Simulation summary

Q: What does r²SCAN+rVV10 give for LaTaON2 (Ima2)?
A: The volume is 13.2 Å³/atom.

Q: What does r²SCAN+rVV10 give for Au2RuO6 (P-1)?
A: The volume is 14.9 Å³/atom.

Task: estimate the r²SCAN+rVV10 result for Tl2V2O7 (Fd-3m).
Answer: volume 11.7 Å³/atom

Q: What does DFT-r2SCAN give for Ti5Mn8 (Cm)?
A: The volume is 14.5 Å³/atom.

Q: What does r²SCAN+U give for Fe3O4 (Cc)?
A: The volume is 10.8 Å³/atom.
Experimentally, Fe3O4 (Fd-3m) has a volume of 10.50 Å³/atom (diffraction).

Task: estimate the DFT-r2SCAN result for Co2RuIr (I-4m2).
Answer: volume 12.5 Å³/atom

Task: estimate the DFT-r2SCAN result for Ni4Pd11In (I4/mmm).
Answer: volume 14.2 Å³/atom

Q: What does r²SCANh give for TiP2Se6 (Fdd2)?
A: The volume is 29.8 Å³/atom.